First-principles data

Calculations on In₃SbBi₂ (Pmm2) with LAK (remark: doubtful) yield a N(E) within ~0.4 eV of E_F of 0.223 states/eV per atom.
With rev-vdW-DF2, we obtain for ScNi₆AsP₃ (P-6m2) (under uniaxial strain of -1.2% in the [0001] direction) a N(E) within ~0.4 eV of E_F of 0.550 states/eV per atom, a ΔE vs. the undeformed cell of 1.028 meV atom⁻¹ and a uniaxial stress (tension positive) of -1.999 GPa.
With DFT (LDA), we obtain for Ir₃O₄ (Fd-3m) a N(E) within ~0.4 eV of E_F of 0.783 states/eV per atom and a largest local magnetic moment (spin contribution) of 0.001 Bohr magnetons.
With DFT-PBE, we obtain for L10 CoPt (P4/mmm) (spins alternating (100) planes) a N(E) within ~0.4 eV of E_F of 1.556 states/eV per atom, a largest local magnetic moment (spin contribution) of 1.766 Bohr magnetons, a free-carrier plasma energy averaged over all directions of 4.627 eV, a (ρλ)_avg over directions of 6.807 10⁻¹⁶ Ω m² and an E − E(FM start) of 108.1 meV per Co atom. Measurements on CoPt (P4/mmm) find an ordered moment of 1.7 μB (for Co, on a powder).
With r²SCAN+rVV10, we obtain for ordered Si₃.₅Ge₀.₅C₃ (R3m) a N(E) within ~0.4 eV of E_F of 0.117 states/eV per atom.
With PBE+D3(BJ), we obtain for Re₂WTiTe₈ (Pm) a N(E) within ~0.4 eV of E_F of 0.451 states/eV per atom.
Calculations on ordered Hf₀.₅Ti₀.₅NbSi₄ (Amm2) with DFT-r2SCAN yield a N(E) within ~0.4 eV of E_F of 0.376 states/eV per atom.
Calculations on Fe (I4/mmm) (under uniaxial strain of +1.6% in the [100] direction) with DFT (LDA) yield a N(E) within ~0.4 eV of E_F of 1.355 states/eV per atom, a largest local magnetic moment (spin contribution) of 1.388 Bohr magnetons, a ΔE vs. the undeformed cell of 5.109 meV atom⁻¹ and a uniaxial stress (tension positive) of 8.347 GPa. In the lab, unstrained Fe (γ, Fm-3m) shows an ordered moment of 0.7 μB (for Fe, neutron diffraction).
Calculations on cubic CuRh₂O₄ (under uniaxial strain of +1.5% in the [110] direction) with DFT-PBE (remark: doubtful) yield a N(E) within ~0.4 eV of E_F of 0.638 states/eV per atom and an electron spin polarization in an energy window around E_F of -29.59 %.
Calculations on Ti₂AlO₄ (Fd-3m) with rSCAN yield a N(E) within ~0.4 eV of E_F of 0.489 states/eV per atom.
With DFT-PBEsol, we obtain for ordered TaMoGe₀.₅Si₃.₅ (Imm2) a N(E) within ~0.4 eV of E_F of 0.289 states/eV per atom.
With DFT-r2SCAN, we obtain for AuNi3Sn4 (Pmma) (on the lattice of AuCu3Sn4) a N(E) within ~0.4 eV of E_F of 0.507 states/eV per atom.
Calculations on CoNiSn₄ (P4/nmm) with WC yield a N(E) within ~0.4 eV of E_F of 0.500 states/eV per atom.
Calculations on HfW₃Mo₂N₆ (C2/m) (4 GPa) with PW91 yield a N(E) within ~0.4 eV of E_F of 0.373 states/eV per atom.
With r²SCAN+SOC, we obtain for PtPd₂ (Cmcm) (remark: doubtful) a N(E) within ~0.4 eV of E_F of 1.447 states/eV per atom.
With DFT (LDA), we obtain for ScBN₂ (P-6m2) a N(E) within ~0.4 eV of E_F of 0.281 states/eV per atom.